r²SCAN+rVV10 gives trigonal RuVN (P3m1) a cell volume per atom of 10.2 Å³ per atom.
r2SCAN predicts that tetragonal W5Ge3 (I4/mcm) has a cell volume per atom of 15.1 Å³ per atom.
r2SCAN gives PrNi2As2 (P4/nmm) a cell volume per atom of 16.7 Å³ per atom.
PBE predicts that BaAu (Pm-3m) has a cell volume per atom of 32.5 Å³ per atom. Measurements on BaAu (Pnma) find a volume of 32.83 Å³/atom (diffraction).
r2SCAN gives CsCl-type ZrOs a cell volume per atom of 17.5 Å³ per atom. In the lab, it shows a volume of 17.37 Å³/atom (diffraction).
PBE gives tetragonal Sc2Co (I4/mcm) a cell volume per atom of 18.6 Å³ per atom. When it is measured, the volume is 19.04 Å³/atom (diffraction).
r²SCAN+rVV10 gives rhombohedral CsRbPtGe (R3m) a cell volume per atom of 41.1 Å³ per atom.
r²SCAN+rVV10 gives alpha-Al2O3 a cell volume per atom of 8.5 Å³ per atom. When it is measured, the volume is 8.48 Å³/atom (diffraction).
r²SCAN+U gives orthorhombic Ba2CuFeO5 (Pmmm) a cell volume per atom of 13.7 Å³ per atom.
r2SCAN gives trigonal CaZn2N2 (P-3m1) a cell volume per atom of 12.2 Å³ per atom.
r2SCAN gives orthorhombic Th2As2N (Cmcm) a cell volume per atom of 23.0 Å³ per atom.
r2SCAN predicts that zinc blende AlP has a cell volume per atom of 20.6 Å³ per atom.